Calculations on cubic H4NF in #215 ([110], [001] shear strain component = +4.5%) with SCAN0 yield a calculated smallest direct gap of 10.12 eV, an energy relative to the unstrained cell of 0.956 meV/atom and a shear stress of 1.168 GPa.
Calculations on triclinic BeMgCsBr5 in #1 (lattice fixed to that of CsMgBeCl5) with DD-RSH-CAM yield a calculated smallest direct gap of 7.362 eV.
Calculations on tetragonal ordered InAs0.2Sb0.8 in #119 with HSE yield a calculated smallest direct gap of 0.151 eV.
Calculations on rhombohedral LiLaSTe in #166 (+0.75% isotropic strain within the (10-10) plane) with HSE yield a calculated smallest direct gap of 3.293 eV, an energy relative to the unstrained cell of 0.648 meV/atom and a mean in-plane stress, positive in tension of 0.496 GPa.
With r2SCAN0+SOC, we obtain for rhombohedral CdPb4STe4 in #166 (+3% strain along [1-100], no Poisson relaxation) a calculated smallest direct gap of 1.143 eV, an energy relative to the unstrained cell of 2.485 meV/atom and a uniaxial stress, positive in tension of 0.858 GPa.
With HISS, we obtain for In2Al5As6P in R3m a calculated smallest direct gap of 2.179 eV.
Calculations on tetragonal Al2CS in #115 ([001], [110] shear strain component = +4.5%) with HSE yield a calculated smallest direct gap of 2.238 eV.
With HSE, we obtain for cubic TaInSr2O6 in #225 a calculated smallest direct gap of 5.983 eV. In experiments on TaInSr2O6 (P21/c), the band gap is 3.84 eV (powder, diffuse reflectance).
With LDA, we obtain for rhombohedral ordered Cd0.4Mg0.4Zn0.2Se in #160 a calculated smallest direct gap of 1.070 eV.
With DD-r2SCANH, we obtain for rhombohedral ordered RbTa0.5Nb0.5O3 in #160 (lattice fixed to that of K2TaNbO6) a calculated smallest direct gap of 3.699 eV.
With sX-LDA, we obtain for monoclinic SeOF2 in #11 (at a pressure of 4 GPa) a calculated smallest direct gap of 5.277 eV.
With HSE, we obtain for tetragonal ZnSiN2 in #122 (-2% isotropic strain within the (110) plane) a calculated smallest direct gap of 4.667 eV, an energy relative to the unstrained cell of 11.76 meV/atom and a mean in-plane stress, positive in tension of -9.332 GPa.
Calculations on monoclinic SnPbMg2Se4 in #10 with M08-HX yield a calculated smallest direct gap of 3.297 eV.
Calculations on trigonal PtTiS2Se2 in #156 with r2SCAN-L yield a calculated smallest direct gap of 0.370 eV.
With mBJ, we obtain for InSe in Pnnm (on the lattice of InS) a calculated smallest direct gap of 1.694 eV. Experiment gives unstrained InSe (rhombohedral, R3m) a smallest direct gap of 1.35 eV.
With HSE, we obtain for monoclinic Al2GaBP4 in #6 a calculated smallest direct gap of 1.651 eV.